First-principles data

hybrid DFT (HSE06) run on beta-bismuth orthoniobate finished: calculated direct band gap = 3.85 eV [measured: optical gap = 3.36 eV (at an unstated temperature, by diffuse reflectance, on a polycrystal)]
hybrid DFT (HSE06) run on PrSmS3 in R-3 (remark: 4f levels left out) finished: calculated direct band gap = 3.52 eV
DFT (r2SCAN) run on YSc3O6 in P21/m finished: calculated direct band gap = 3.19 eV
hybrid DFT (HSE06) run on BaTa2O6 (barium metatantalate) in Cmcm finished: calculated direct band gap = 4.70 eV, calculated E_gap with SO coupling = 4.60 eV [measured: BaTa2O6 (orthorhombic): band gap = 4.1 eV; BaTa2O6 (tetragonal, P4/mbm): band gap = 3.8 eV]
hybrid DFT (HSE06) run on Cs2NaGaF6 in R-3m finished: calculated direct band gap = 8.66 eV
DFT (r2SCAN) run on zinc-blende Ge0.5Si0.5 finished: calculated direct band gap = 2.09 eV
hybrid DFT (HSE06) run on InGaSe3 in P61 finished: calculated direct band gap = 2.30 eV
hybrid DFT (HSE06) run on Ba6Ga2O8(O2) in I4/m finished: calculated direct band gap = 4.30 eV
hybrid DFT (HSE06) run on Sn3Se3S in P21/m finished: calculated direct band gap = 0.36 eV
hybrid DFT (HSE06) run on Zn2Si2BiAs3 in C2 finished: calculated direct band gap = 1.08 eV, crystallographic density Dx = 5.46 g/cm3, energy above the lowest-energy combination of other phases = 83 meV per atom
r²SCANh run on Ca3Bi2Te6 in R-3m finished: calculated direct band gap = 1.71 eV, crystallographic density Dx = 5.73 g/cm3, energy above the lowest-energy combination of other phases = 15 meV per atom
hybrid DFT (HSE06) run on YAgTe2 in P-421m finished: calculated direct band gap = 1.49 eV
hybrid DFT (HSE06) run on 3R-moly disulfide finished: calculated direct band gap = 2.14 eV
hybrid DFT (HSE06) run on defect chalcopyrite zinc aluminum selenide finished: calculated direct band gap = 3.36 eV [measured: band gap = 3.52 eV (13 K, optical energy gap)]
r²SCANh run on ordered Hg0.5Cd0.5O in C2/m finished: calculated direct band gap = 1.80 eV, crystallographic density Dx = 8.95 g/cm3, energy above the lowest-energy combination of other phases = -17 meV per atom
hybrid DFT (HSE06) run on YScO2(O2) in P21/m finished: calculated direct band gap = 5.54 eV, calculated E_gap with SO coupling = 5.37 eV, crystallographic density Dx = 4.68 g/cm3, energy above the lowest-energy combination of other phases = 99 meV per atom
hybrid DFT (HSE06) run on Sc2Se3 in Fddd finished: calculated direct band gap = 1.47 eV, calculated E_gap with SO coupling = 1.30 eV [measured: band gap = 2.13 eV]
hybrid DFT (HSE06) run on Mg2P2Se6 in R-3 finished: calculated direct band gap = 3.01 eV
hybrid DFT (HSE06) run on Zr3WN6 in Cmc21 finished: calculated direct band gap = 2.94 eV
hybrid DFT (HSE06) run on BiS2 (bismuth disulfide) in C2/m finished: calculated direct band gap = 1.91 eV, calculated E_gap with SO coupling = 1.23 eV [measured: band gap = 1.1 eV (monoclinic high-pressure phase, powder, UV-Vis-NIR spectroscopy)]
hybrid DFT (HSE06) run on β-bismuth tetratitanate finished: calculated direct band gap = 3.99 eV, calculated E_gap with SO coupling = 3.37 eV [measured: Bi2Ti4O11 (monoclinic, C2/c): optical gap = 3.24 eV (powder, UV-Vis diffuse reflectance)]
hybrid DFT (HSE06) run on AgCuInGaTe4 in I-4 finished: calculated direct band gap = 1.09 eV, crystallographic density Dx = 5.86 g/cm3, energy above the lowest-energy combination of other phases = 6 meV per atom
DFT (r2SCAN) run on CdRuO4 in P-1 finished: calculated direct band gap = 0.44 eV
hybrid DFT (HSE06) run on BaCu2O2 in I41/amd finished: calculated direct band gap = 2.61 eV, calculated E_gap with SO coupling = 2.57 eV, crystallographic density Dx = 5.92 g/cm3, energy above the lowest-energy combination of other phases = -51 meV per atom